| Crystal | Space group | System | Theory | Remark | Result | experiment |
|---|---|---|---|---|---|---|
| CaSn2Sb | P4/mmm, tetragonal | - | r2SCAN | - | DOS near EF (about ±0.4 eV) 0.468 states/eV per atom | - |
| CuC4NH3I | P-1, triclinic | nanosheet, 1L | LDA | - | calculated energy gap 0.6 eV | bulk CuC4NH3I (P-1): optical gap = 2.28 eV (powder, diffuse reflectance) |
| Zr3O | P6322 | (11-20) surface, 5.6 Å film | HSE06 | - | E_vac − EF 3.0 eV | - |
| L12 TiCo3 | Pm-3m, cubic | - | PBEsol | - | average volume per atom 11 A^3/atom | volume = 11.80 Å³/atom (diffraction) |
| TaNbN2 | P-62m | neutral Ta vacancy (site 2 of 2), 36-atom cell, from the pure elements | r2SCAN | - | formation energy E_f 3.7 eV | - |
| Mg3IrCu | Cmcm | - | r2SCAN+SOC | - | DOS near EF (about ±0.2 eV) 0.389 states/eV per atom | - |
| orthorhombic LaYO3 | Pnma | (100) surface, 12.1 Å film | vdW-DF-cx | - | ionization potential 5.1 eV | - |
| RuNi3Si8 | Fmmm, orthorhombic | Ga replacing Si, 1 out of 16 | r2SCAN | - | a-axis length 7.689 Å; length of lattice vector b 7.690 Å; length of lattice vector c 10.95 Å; average distance from the dopant site to its 10 nearest neighbors 2.602 Å; relative variation of the volume per atom 0.778 % | - |
| BaPt2In | P63/mmc | (10-10) surface, 4.0 Å film | HSE06 | - | calculated energy gap 0.0 eV | - |
| Pt4Sn | C2/c | - | HSE06 | - | DOS near EF (about ±0.4 eV) 0.433 states/eV per atom | - |
| PdAg5Sn2 | P3m1, trigonal | - | PBEsol | - | calculated energy gap 0.0 eV | - |
| Cu2Ti3CrS8 | R-3m | Te substituting for S (next to 1 Cu and 3 Ti), 1 in 16 | HSE06 | not the ground state | DOS near EF (about ±0.4 eV) 0.188 states/eV per atom; largest atomic spin magnetic moment 2.994 μ_B | - |
| HgC4N2H4Br2 | C2/m | (100) surface, 17.9 Å film | MS2 | doubtful: it includes the strain energy of another functional's geometry | E_surf 0.1 J m⁻² | - |
| Nb2Fe | I4/mmm, tetragonal | (100) face, 6.2 Å thick film | HSE06 | doubtful: it includes the strain energy of another functional's geometry | E_surf 2.4 J m⁻² | - |
| CaAg2GaS4 | I-42m, tetragonal | - | r2SCAN+D3(BJ) | - | DOS near EF (about ±0.4 eV) 0.232 states/eV per atom | - |
| SnSiGe2 | Pmc21, orthorhombic | (010) face, 7.1 Å film with H-terminated surfaces | r2SCAN | - | distance between the slab's top and bottom atomic planes, not counting H 4.631 Å; smallest separation between two non-hydrogen atoms 2.391 Å | - |